First-principles data

1. ordered Sn0.375Ge0.625 (space group Pmm2): LAK (remark: doubtful: it includes the strain energy of another functional's geometry) formation energy per atom 0.09 eV/atom
2. LiZnAs (lithium zinc arsenide) (space group F-43m), cell parameters taken from LiZnP: GW (G0W0@PBE) calculated minimum direct energy gap 1.869 eV; vs experiment: unstrained LiZnAs (F-43m): band gap = 1.51 eV (300 K, optical absorption edge)
3. LaLuO3 (lanthanum lutetium oxide) (space group P63/mmc): DFT (PBE) cell volume per atom 16.4 Å³/atom
4. Cu2CdSnO4 (space group P-3m1), -0.8% biaxial strain in the (11-20) plane: DFT (LDA) strain energy 1.239 meV per atom, average in-plane normal stress (+ tensile, − compressive) -1.638 GPa
5. rock salt lanthanum monoarsenide, 1 GPa: WC (remark: doubtful) density of states within about 0.2 eV of the Fermi energy 0.117 states/eV per atom
6. InScO3 (space group P63/mmc): mBJ calculated minimum direct energy gap 4.115 eV
7. wurtzite zinc monoxide (space group P63mc): SevenNet-l3i5 (machine-learned potential) formation energy per atom -1.44 eV/atom; vs experiment: formation enthalpy = -348.11 kJ/mol (298 K)
8. cubic perovskite strontium cobaltate, biaxially strained by -2.4% in the (001) plane, cell otherwise fixed: hybrid DFT (HSE06) maximum atom-resolved spin moment 1.983 μB; vs experiment: SrCoO3 (cubic perovskite, Pm-3m): ordered moment = 2.5 μB (single crystal, for Co, high-pressure synthesis)
9. cubic CaNbO3: DFT (r2SCAN) lowest optical-branch frequency at the BZ center (negative for an imaginary mode) -86.30 cm^-1
10. AlVSe4, two-dimensional (2D) nanosheet: SCAN (remark: doubtful: it includes the strain energy of another functional's geometry) formation energy per atom -0.65 eV/atom
11. fluorite cadmium difluoride (space group Fm-3m), uniaxial [110] strain of -4.5%, laterally clamped: HSE06@PBE calculated band gap Eg 5.25 eV; vs experiment: unstrained CdF2 (Fm-3m): band gap = 8.0 eV (approximate)
12. MgEu (space group Pm-3m): DFT (LDA) mean magnitude of the group velocity on the Fermi surface 4.863 10⁵ m/s, maximum atom-resolved spin moment 7.199 μB
13. V2PbGe (space group Pmmm): PET-OMat-S (machine-learned potential) formation energy per atom 0.39 eV/atom
14. GeSiCSn (space group Pmm2): PET-OMat-S (machine-learned potential) formation energy per atom 0.42 eV/atom
15. SnSi4C (space group Cm), -0.75% (010) biaxial strain: DFT (PBE) a-axis lattice constant 10.24 Å, lattice parameter b 3.733 Å, length of lattice vector c 12.43 Å, calculated density 3.399 g/cm³, average nearest-neighbor distance ⟨dNN⟩ 2.136 Å, shortest bond length from Si to its first coordination sphere 1.871 Å
16. Sn2CSi (space group P3m1): PW91+SOC (remark: doubtful: it includes the strain energy of another functional's geometry) formation energy per atom 0.69 eV/atom